Computed values

UFeGa in P-62m was studied in r²SCAN, where its highest magnetic moment on any atom equals 2.18 μ_B, its magnetization equals 0.14 T and its abs((N_↑ − N_↓)/(N_↑ + N_↓)) at EF equals 46 %.

Within r²SCAN, Rh4Ge in Cmmm (remark: the magnetic order is undecided) is found to have a highest magnetic moment on any atom of 0.57 μ_B, a magnetization of 0.33 T, an abs((N_↑ − N_↓)/(N_↑ + N_↓)) at EF of 19 % and an energetic preference for ferromagnetism over the lowest-lying alternative ordering of 3 meV per magnetic atom.

Within r2SCAN+rVV10, Ag16Zn8Sn7VTe8S24 in Cm is found to have a highest magnetic moment on any atom of 1.17 μ_B, a magnetization of 0.00 T and an energetic preference for ferromagnetism over the lowest-lying alternative ordering of -1 meV per magnetic atom.

Within r²SCAN, V3PdCu in I4mm is found to have a highest magnetic moment on any atom of 1.33 μ_B, a magnetization of 0.00 T, an abs((N_↑ − N_↓)/(N_↑ + N_↓)) at EF of 0.00 % and an energetic preference for ferromagnetism over the lowest-lying alternative ordering of -36 meV per magnetic atom.

Within r²SCAN, Ruddlesden-Popper Ba2RuO4 (remark: the magnetic order is undecided) is found to have a highest magnetic moment on any atom of 1.14 μ_B, a magnetization of 0.22 T, an abs((N_↑ − N_↓)/(N_↑ + N_↓)) at EF of 92 % and an energetic preference for ferromagnetism over the lowest-lying alternative ordering of 2 meV per magnetic atom.

Within r²SCAN, Zr48CrSi15 in P1 (remark: the magnetic order is undecided) is found to have a highest magnetic moment on any atom of 2.92 μ_B, a magnetization of 0.00 T, an abs((N_↑ − N_↓)/(N_↑ + N_↓)) at EF of 0.00 % and an energetic preference for ferromagnetism over the lowest-lying alternative ordering of -2 meV per magnetic atom.

orthorhombic CaVO3 was studied in r²SCAN, where its highest magnetic moment on any atom equals 0.82 μ_B, its magnetization equals 0.22 T, its abs((N_↑ − N_↓)/(N_↑ + N_↓)) at EF equals 100 % and its energetic preference for ferromagnetism over the lowest-lying alternative ordering equals 12 meV per magnetic atom.

V12FeGe3 in Pmmm was studied in r²SCAN, where its highest magnetic moment on any atom equals 1.67 μ_B, its magnetization equals 0.04 T, its abs((N_↑ − N_↓)/(N_↑ + N_↓)) at EF equals 9 % and its energetic preference for ferromagnetism over the lowest-lying alternative ordering equals 5 meV per magnetic atom.

Within r²SCAN, Be8Al8VSi7N24 in P1 (remark: the magnetic order is undecided) is found to have a highest magnetic moment on any atom of 0.72 μ_B, a magnetization of 0.03 T and an energetic preference for ferromagnetism over the lowest-lying alternative ordering of 0.0 meV per magnetic atom.

Pm3Al in P6_3/mmc was studied in r²SCAN (remark: 4f moments left out; the magnetic order is undecided), where its highest magnetic moment on any atom equals 0.05 μ_B, its magnetization equals 0.03 T and its abs((N_↑ − N_↓)/(N_↑ + N_↓)) at EF equals 7 %.

Within r2SCAN+U, Sr16Ni15CoO48 in Cm (remark: the magnetic order is undecided) is found to have a highest magnetic moment on any atom of 0.95 μ_B, a magnetization of 0.01 T and an energetic preference for ferromagnetism over the lowest-lying alternative ordering of 0.0 meV per magnetic atom.

Within r2SCAN+U, K2MoF5 in P2_12_12_1 is found to have a highest magnetic moment on any atom of 1.69 μ_B, a magnetization of 0.00 T and an energetic preference for ferromagnetism over the lowest-lying alternative ordering of -8 meV per magnetic atom.

Within r2SCANh, RhSn7O16 in R-3 is found to have a highest magnetic moment on any atom of 0.55 μ_B, a magnetization of 0.00 T and an energetic preference for ferromagnetism over the lowest-lying alternative ordering of -2 meV per magnetic atom.

Within r²SCAN, Sr2Fe2O5 in Fmmm is found to have a highest magnetic moment on any atom of 3.73 μ_B, a magnetization of 0.00 T and an energetic preference for ferromagnetism over the lowest-lying alternative ordering of -216 meV per magnetic atom. Measurements on Sr2Fe2O5 (Pnma) find an ordered moment of 4.5 μB (for Fe, 77 K).

Na32Mn7HfO32 in P1 was studied in r2SCANh, where its highest magnetic moment on any atom equals 2.32 μ_B, its magnetization equals 0.25 T and its energetic preference for ferromagnetism over the lowest-lying alternative ordering equals 0.0 meV per magnetic atom.

Ni7Si in Fm-3m was studied in GGA-PBEsol, where its highest magnetic moment on any atom equals 0.54 μ_B, its magnetization equals 0.34 T, its abs((N_↑ − N_↓)/(N_↑ + N_↓)) at EF equals 73 % and its energetic preference for ferromagnetism over the lowest-lying alternative ordering equals 10 meV per magnetic atom.

double perovskite Sr2YOsO6 was studied in r²SCAN, where its highest magnetic moment on any atom equals 1.37 μ_B, its magnetization equals 0.00 T and its energetic preference for ferromagnetism over the lowest-lying alternative ordering equals -48 meV per magnetic atom. When it is measured, the ordered moment is 1.91 μB (for Os, by neutron diffraction).

Ba8Ni7SnF32 in P1 was studied in r2SCAN+U (remark: the magnetic order is undecided), where its highest magnetic moment on any atom equals 1.74 μ_B, its magnetization equals 0.03 T and its energetic preference for ferromagnetism over the lowest-lying alternative ordering equals -23 meV per magnetic atom.

Within r²SCAN, Mn13Fe2 in P-1 is found to have a highest magnetic moment on any atom of 3.71 μ_B, a magnetization of 0.00 T and an abs((N_↑ − N_↓)/(N_↑ + N_↓)) at EF of 0.00 %.

ThSc2Mg in Fm-3m was studied in r²SCAN (remark: the magnetic order is undecided), where its highest magnetic moment on any atom equals 0.41 μ_B, its magnetization equals 0.18 T, its abs((N_↑ − N_↓)/(N_↑ + N_↓)) at EF equals 7 % and its energetic preference for ferromagnetism over the lowest-lying alternative ordering equals 0.0 meV per magnetic atom.

Os2Zn2B in Cmcm was studied in r²SCAN (remark: the magnetic order is undecided), where its highest magnetic moment on any atom equals 0.18 μ_B, its magnetization equals 0.00 T, its abs((N_↑ − N_↓)/(N_↑ + N_↓)) at EF equals 0.00 % and its energetic preference for ferromagnetism over the lowest-lying alternative ordering equals -1 meV per magnetic atom.

Within r²SCAN, CaGdO2 in R-3m is found to have a highest magnetic moment on any atom of 6.95 μ_B, a magnetization of 0.00 T, an abs((N_↑ − N_↓)/(N_↑ + N_↓)) at EF of 0.00 % and an energetic preference for ferromagnetism over the lowest-lying alternative ordering of -25 meV per magnetic atom.

La5Pt2O12 in C2/m was studied in r²SCAN (remark: the magnetic order is undecided), where its highest magnetic moment on any atom equals 0.17 μ_B, its magnetization equals 0.04 T, its abs((N_↑ − N_↓)/(N_↑ + N_↓)) at EF equals 89 % and its energetic preference for ferromagnetism over the lowest-lying alternative ordering equals 0.0 meV per magnetic atom.

Within r²SCAN, LaFeAsO in P4/nmm is found to have a highest magnetic moment on any atom of 2.91 μ_B, a magnetization of 0.00 T and an energetic preference for ferromagnetism over the lowest-lying alternative ordering of -332 meV per magnetic atom. Measurements on it find an ordered moment of 0.63 μB (for Fe, neutron scattering).